Au4Al (P213): calculated and measured properties

### Volume
| source | value | notes |
|---|---|---|
| expt. | 16.59 Å³/atom | diffraction |
| DFT (PBEsol) | 16.59 Å³/atom | calculated |
| MACE-MPA-0 (machine-learned potential) | 17.49 Å³/atom | calculated |
| DFT (PBE) | 17.42 Å³/atom | calculated |
| DFT (r2SCAN) | 16.98 Å³/atom | calculated |
| EAM (force field) | 17.27 Å³/atom | calculated |